Calculated properties

* EuOI (space group P4/nmm): the Hubbard-I limit (on PBEsol, with multiplets scaled to measurement) Δ_CT (occupied bands → 4f states) 2.5 eV, lanthanide valence in the Hubbard-I approximation 3
* A-type Yb2O3: the Hubbard-I limit (on PBEsol, with multiplets scaled to measurement) Δ_CT (occupied bands → 4f states) 4.1 eV, lanthanide valence in the Hubbard-I approximation 3
* YbY2O4Cl (space group P4/mmm): the Hubbard-I limit (on PBEsol, with multiplets scaled to measurement) Δ_CT (occupied bands → 4f states) 3.9 eV, lanthanide valence in the Hubbard-I approximation 3
* YbAs2O4Cl (space group P21/c): the Hubbard-I limit (on PBEsol, with multiplets scaled to measurement) Δ_CT (occupied bands → 4f states) 3.1 eV, lanthanide valence in the Hubbard-I approximation 3
* NaEuHf2O6 (space group Cmmm): the Hubbard-I limit (on PBEsol, with multiplets scaled to measurement) Δ_CT (occupied bands → 4f states) 1.81 eV, lanthanide valence in the Hubbard-I approximation 3
* PbFCl-type EuOCl (space group P4/nmm): the Hubbard-I limit (on PBEsol, with multiplets scaled to measurement) Δ_CT (occupied bands → 4f states) 3.06 eV, lanthanide valence in the Hubbard-I approximation 3
* perovskite EuScO3: the Hubbard-I limit (on PBEsol, with multiplets scaled to measurement) Δ_CT (occupied bands → 4f states) 3.2 eV, lanthanide valence in the Hubbard-I approximation 3
* Eu2Ti2O7 (space group C2/m): the Hubbard-I limit (on PBEsol, with multiplets scaled to measurement) Δ_CT (occupied bands → 4f states) 3.48 eV, lanthanide valence in the Hubbard-I approximation 3
* Sr2EuTaO6 (space group R-3): the Hubbard-I limit (on PBEsol, with multiplets scaled to measurement) Δ_CT (occupied bands → 4f states) 3.37 eV, lanthanide valence in the Hubbard-I approximation 3